PBEsol gives bismuth(III) sulfide (Bi2S3) [R-3c] (uniaxial ε_[0001] = +1.6%, ε⊥ = 0) a lowest zone-centre optic mode frequency (negative when imaginary) of 43.53 cm^-1.
r2SCAN predicts that ordered Sn0.25Ge0.75 [R-3m] (uniaxial ε_[11-20] = +3%, ε⊥ = 0) has a computed bandgap energy of 0.00 eV.
PET-OMat-S (machine-learned potential) gives In3Al2N5 [I-4m2] an isotropic average of the lattice thermal conductivity tensor at room temperature of 51.77 W/(m K), a κph(300 K) perpendicular to the c axis of 64.19 W/(m K) and a mean κ_lat of the monoisotopic crystal at room temperature of 52.08 W/(m K).
WC predicts that ordered Mg0.5Cd0.5HOCl [P3m1] has an atomic volume of 13.5 Å3/atom.
PBEsol gives Na2ScMnSe4 [P2/m] a magnetic moment of 0.50 μB per atom.
r2SCAN predicts that lead sesquioxide (Pb2O3) [P2_1/c] (P = 4 GPa) has an atomic volume of 15.0 Å3/atom. As measured, Pb2O3 (P21/c) at ambient pressure has a volume of 15.28 Å³/atom (diffraction).
LDA (VWN) gives MgZnGe [F-43m] a density of states N(E) averaged over approximately EF ± 0.2 eV of 0.186 states/eV per atom and a mean carrier speed at the Fermi energy of 8.617 10⁵ m/s.
HSE06 gives strontium phosphide (Sr3P2) [P-3m1] a computed bandgap energy of 1.23 eV.
LDA gives ZrAl2Si2 [P-3m1] an atomic volume of 17.6 Å3/atom.
revM11 predicts that Rb2AuCl [R-3m] has a computed direct band gap of 7.530 eV.
PET-OMAD-S (machine-learned potential) predicts that gallium arsenate (GaAsO4) [F-43m] has an atomic volume of 21.9 Å3/atom. In the lab, GaAsO4 (P3121) shows a volume of 13.61 Å³/atom (173 K, diffraction).
r2SCAN+D3(BJ) gives FeV2S6 [C2/m] a lowest zone-centre optic mode frequency (negative when imaginary) of -148.1 cm^-1.
LDA gives Sb2Se2Te [R3m] (uniaxial strain ∥ [1-100]: +2.4%) an E_strain of 3.112 meV/atom and a uniaxial stress σ (positive in tension) of 1.575 GPa.
r2SCAN+D3(BJ) gives SOF2 [P1] a computed direct band gap of 5.751 eV.
LAK gives Co2HfSi2 [I4/mmm] (+2.4% shear strain between [100] and [001]) a computed bandgap energy of 0.00 eV.
OFR2 predicts that Yb2ScInO [P4/mmm] has a formation energy per atom of -1.67 eV per atom.